Computed values

r²SCAN run on LaRh2Sn [R-3m] finished: average volume per atom = 21.6 Å³ per atom
r²SCAN run on Ba2PaVO6 [Fm-3m] finished: average volume per atom = 14.8 Å³ per atom
r²SCAN+rVV10 run on V4CTe5 [C2/m] finished: average volume per atom = 21.2 Å³ per atom
r²SCAN run on BaPd4Zn8 [I4/mmm] finished: average volume per atom = 16.7 Å³ per atom
r²SCAN run on Ni2ZnGa2 [P4/mbm] finished: average volume per atom = 12.9 Å³ per atom
r²SCAN+rVV10 run on HfP2S8 [P-4n2] finished: average volume per atom = 25.1 Å³ per atom
r²SCAN run on CoRhIr4 [Pmmn] finished: average volume per atom = 13.7 Å³ per atom
r²SCAN+U run on AcNiReO6 [P312] finished: average volume per atom = 13.9 Å³ per atom
r²SCAN run on Ta6Rh5Pd [Immm] finished: average volume per atom = 15.7 Å³ per atom
r²SCAN run on Cs2RbMgF5 [Immm] finished: average volume per atom = 19.5 Å³ per atom
r²SCAN run on Y2Ti4Cu3N3 [C2/c] finished: average volume per atom = 13.7 Å³ per atom
r²SCAN run on CdP4O11 [P-1] finished: average volume per atom = 13.6 Å³ per atom
r²SCAN run on CaRuRh2Ga4 [R-3m] finished: average volume per atom = 16.8 Å³ per atom
r²SCAN run on Na2USnS4 [P2/m] finished: average volume per atom = 23.8 Å³ per atom
r²SCAN+rVV10 run on Tl2PdICl3 [Amm2] finished: average volume per atom = 31.5 Å³ per atom
r²SCAN run on Ca2CeZrP4 [P2/m] finished: average volume per atom = 23.0 Å³ per atom
r²SCAN run on Na2Y3(TeO3)4Cl3 [C2/c] finished: average volume per atom = 16.5 Å³ per atom
r²SCAN run on Sr3Zn8In3 [Immm] finished: average volume per atom = 21.9 Å³ per atom
r²SCAN+rVV10 run on SiP [R-3m] finished: average volume per atom = 20.5 Å³ per atom; vs observed: SiP (Cmc21): volume = 20.64 Å³/atom (293 K, diffraction)
r²SCAN run on YScIn [I4mm] finished: average volume per atom = 26.1 Å³ per atom
r²SCAN+rVV10 run on RbSrSbCl6 [P312] finished: average volume per atom = 34.0 Å³ per atom
r²SCAN+rVV10 run on C12H8N4O [Fdd2] finished: average volume per atom = 10.4 Å³ per atom
r²SCAN+rVV10 run on ZnAs2F8 [C2/c] finished: average volume per atom = 14.0 Å³ per atom
r²SCAN run on LaPd4ZnAl2 [R-3m] finished: average volume per atom = 17.6 Å³ per atom
r²SCAN run on Rb2KIrF6 [Fm-3m] finished: average volume per atom = 17.9 Å³ per atom
r²SCAN run on Ce2Sn5 [Cmmm] finished: average volume per atom = 27.3 Å³ per atom
r²SCAN run on Hf4Ti2C3S3 [C2/c] finished: average volume per atom = 14.1 Å³ per atom
r²SCAN run on La2Pt3AuGa4 [P-4m2] finished: average volume per atom = 19.9 Å³ per atom
r²SCAN+rVV10 run on K2Mg3Br8 [C2/m] finished: average volume per atom = 30.8 Å³ per atom
r²SCAN run on Ba3Sr2Ag2 [C2/m] finished: average volume per atom = 45.7 Å³ per atom
r²SCAN run on NiAlP [F-43m] finished: average volume per atom = 13.3 Å³ per atom
r²SCAN+rVV10 run on C34H30N4O12 [P-1] finished: average volume per atom = 9.3 Å³ per atom